DFT results

[r²SCAN] (110)-oriented intermetallic Pt2Au surface (I4/mmm), 7.9 Å thick film: vacuum work function = 5.57 eV
[GGA-PBEsol] (100)-oriented intermetallic Mo2CoNi surface (I4/mmm), 5.5 Å thick film: vacuum work function = 4.39 eV
[GGA-PBEsol] LaPdIn2 (Cmcm), (001) surface, 18.7 Å film: vacuum work function = 3.94 eV
[GGA-PBEsol] bismuth copper oxide Bi2CuO4 (I4/mmm), (100)-oriented surface, 9.8 Å thick film: vacuum work function = 4.81 eV [lab value: Bi2CuO4 (P4/ncc): work function 5.79 eV (film, UPS secondary-electron cutoff)]
[GAM] magnesium hafnium nitride MgHfN2 (R-3m), (10-10)-oriented surface, 4.6 Å thick film (remark: doubtful): vacuum work function = 3.51 eV
[LDA] (010)-oriented intermetallic V2CuGa surface (P2_1/m), 9.4 Å thick film: vacuum work function = 4.28 eV
[GGA-PBEsol] (100)-oriented intermetallic MgTi2Pt2 surface (P4/mbm), 3.8 Å thick film: vacuum work function = 4.20 eV
[HSE] calcium iridium indium germanide Ca3IrIn3Ge2 (P-62m), (10-10)-oriented surface, 19.0 Å thick film: vacuum work function = 3.18 eV
[GGA-PBEsol] (110)-oriented B2 AlPt surface, 4.3 Å thick film: vacuum work function = 5.02 eV
[HSE] hafnium copper arsenide Hf6CuAs2 (P-62m), (10-10)-oriented surface, 19.0 Å thick film: vacuum work function = 3.81 eV
[HSEsol+SOC] hafnium titanium oxide HfTi2O (Cmmm), (100)-oriented surface, 4.6 Å thick film: vacuum work function = 3.98 eV
[HSE] tantalum cobalt nickel silicide TaCoNiSi3 (R3m), (11-20)-oriented surface, 5.8 Å thick film: vacuum work function = 4.51 eV
[HISS+SOC] BaZn2Si2 (I4/mmm), (100) surface, 4.4 Å film: vacuum work function = 2.89 eV
[optB86b-vdW] (110)-oriented intermetallic MgGa surface (Cmcm), 11.0 Å thick film: vacuum work function = 3.58 eV
[HSE] ZrW4Mo5 (P4/mmm), (101) surface, 12.4 Å film: vacuum work function = 3.89 eV
[GGA-PBEsol] TaWO4 (Pmn21), (100) surface, 6.9 Å film (remark: doubtful: the cell isn't fully relaxed): vacuum work function = 3.64 eV
[HSE] intermetallic Mg4Ag5Zn, slab model of the (110) surface, roughly 9 Å in thickness, outermost Mg sites occupied by Cd: vacuum work function = 4.41 eV
[GGA-PBEsol] (11-20)-oriented Ti2PBi surface (P6_3/mmc), 9.1 Å thick film: vacuum work function = 4.17 eV
[HSE12] calcium palladium gallium germanide Ca3Pd2Ga3Ge (P-62m), (10-10)-oriented surface, 12.6 Å thick film: vacuum work function = 2.74 eV
[HSE] La2Al2Ge (Cmcm), (100) surface, 6.1 Å film (remark: doubtful: the cells may differ in a second way, such as a distortion that only some of them made, so their differences needn't come from the stated change): vacuum work function = 3.19 eV
[HSE] BaIr4Ge6 (I-42m), (001) surface, 9.0 Å film: vacuum work function = 4.12 eV
[HSEsol+SOC] Ta2IrAl3 (P63/mmc), (10-10) surface, 8.9 Å film: vacuum work function = 4.07 eV
[GGA-PBEsol] (10-11)-oriented intermetallic Ca4Pt3 surface (R-3m), 8.3 Å thick film: vacuum work function = 2.45 eV
[r²SCAN] (11-20)-oriented intermetallic MgSc4AgZn2 surface (R-3m), 9.6 Å thick film: vacuum work function = 3.87 eV